First-principles data

Calculations on PtRh₂V [Ama2] with DFT-PBEsol (remark: without LO-TO splitting) yield a maximum zone-center phonon frequency (no LO-TO splitting) of 254 cm^-1. With PET-MAD-S 1.6 (machine-learned potential), we obtain for copper germanium sulphide [Cmc2₁] (remark: without LO-TO splitting) a maximum zone-center phonon frequency (no LO-TO splitting) of 396 cm^-1. With DFT-PBEsol, we obtain for PbMgCa [P4/nmm] (at 2 gigapascals) (remark: without LO-TO splitting) a maximum zone-center phonon frequency (no LO-TO splitting) of 258 cm^-1. With DFT-PBEsol, we obtain for Cu₂MgGeTe₄ [I4̄2m] (remark: without LO-TO splitting) a maximum zone-center phonon frequency (no LO-TO splitting) of 259 cm^-1. With PET-MAD-S 1.6 (machine-learned potential), we obtain for Ga₃CuAs₂Se₂ [P4̄m2] (at 3 gigapascals) (remark: without LO-TO splitting) a maximum zone-center phonon frequency (no LO-TO splitting) of 282 cm^-1. With HSEsol, we obtain for B2 cobalt monoaluminide (remark: without LO-TO splitting) a maximum zone-center phonon frequency (no LO-TO splitting) of 350 cm^-1. With r2SCAN+D3(BJ)-ATM, we obtain for TaTlK₂Se₄ [I4̄2m] (with the lattice vectors of Rb₂TlTaSe₄) (remark: without LO-TO splitting) a maximum zone-center phonon frequency (no LO-TO splitting) of 270 cm^-1. Calculations on Zn₃MgHg₂S₆ [Cm] with DFT-PBEsol (remark: without LO-TO splitting) yield a maximum zone-center phonon frequency (no LO-TO splitting) of 356 cm^-1. With PET-MAD-S 1.6 (machine-learned potential), we obtain for CaAlF6 [Fm-3m] (+0.75% uniaxial strain along [111]) (remark: without LO-TO splitting) a maximum zone-center phonon frequency (no LO-TO splitting) of 602 cm^-1. Calculations on Heusler GaCo₂Hf (uniaxial strain ∥ [111]: -2%) with DFT-PBEsol (remark: without LO-TO splitting) yield a maximum zone-center phonon frequency (no LO-TO splitting) of 237 cm^-1. Calculations on yuanjiangite (SnAu) with PBEsol+SOC (remark: without LO-TO splitting) yield a maximum zone-center phonon frequency (no LO-TO splitting) of 166 cm^-1. Calculations on AgPdSc₂ [P4/mmm] with DFT-HSE06 (remark: without LO-TO splitting) yield a maximum zone-center phonon frequency (no LO-TO splitting) of 247 cm^-1. With PET-OMat-S (machine-learned potential), we obtain for ScZn₂LiSe₄ [I4̄2m] (at 1.5 gigapascals) (remark: without LO-TO splitting) a maximum zone-center phonon frequency (no LO-TO splitting) of 358 cm^-1. Calculations on LaRh2Si2N [I4/mmm] with HISS (remark: without LO-TO splitting) yield a maximum zone-center phonon frequency (no LO-TO splitting) of 1007 cm^-1. With DFT-PBEsol, we obtain for Pt₉TiHf₂ [P3̄m1] (biaxial ε∥ = -1.5%, (0001) plane) (remark: without LO-TO splitting) a maximum zone-center phonon frequency (no LO-TO splitting) of 204 cm^-1. With DFT-r2SCAN, we obtain for BiSeO [I4/mmm] (uniaxial strain ∥ [001]: +2%) (remark: without LO-TO splitting) a maximum zone-center phonon frequency (no LO-TO splitting) of 397 cm^-1. Calculations on Mo₄Zr [R3̄m] with DFT-r2SCAN (remark: without LO-TO splitting) yield a maximum zone-center phonon frequency (no LO-TO splitting) of 249 cm^-1. With optB88-vdW, we obtain for delafossite ScCuO2 [R-3m] (remark: without LO-TO splitting) a maximum zone-center phonon frequency (no LO-TO splitting) of 671 cm^-1. With DFT-r2SCAN, we obtain for IrPt2Sn [P4/mmm] (remark: without LO-TO splitting) a maximum zone-center phonon frequency (no LO-TO splitting) of 187 cm^-1. Calculations on AgLiNaSb [F4̄3m] with DFT-PBEsol (remark: without LO-TO splitting) yield a maximum zone-center phonon frequency (no LO-TO splitting) of 267 cm^-1. With r2SCAN+rVV10, we obtain for mercuric cyanamide [P2₁/c] (uniaxial strain ∥ [001]: -1.2%) (remark: without LO-TO splitting) a maximum zone-center phonon frequency (no LO-TO splitting) of 2104 cm^-1. With DFT-HSE06, we obtain for InPd₃Pt₄ [I4/mmm] (remark: without LO-TO splitting) a maximum zone-center phonon frequency (no LO-TO splitting) of 206 cm^-1. With rVV10, we obtain for bismuth selenide bromide [P6₃mc] (+2.25% biaxial (0001) strain at constant perpendicular cell length) (remark: without LO-TO splitting) a maximum zone-center phonon frequency (no LO-TO splitting) of 169 cm^-1. Experimentally, BiSeBr (Pnma) has a highest zone-centre phonon of 180 cm⁻¹ (film, Raman). Calculations on Mo₄CoNb [Cmm2] with PET-MAD-S 1.6 (machine-learned potential) (remark: without LO-TO splitting) yield a maximum zone-center phonon frequency (no LO-TO splitting) of 228 cm^-1.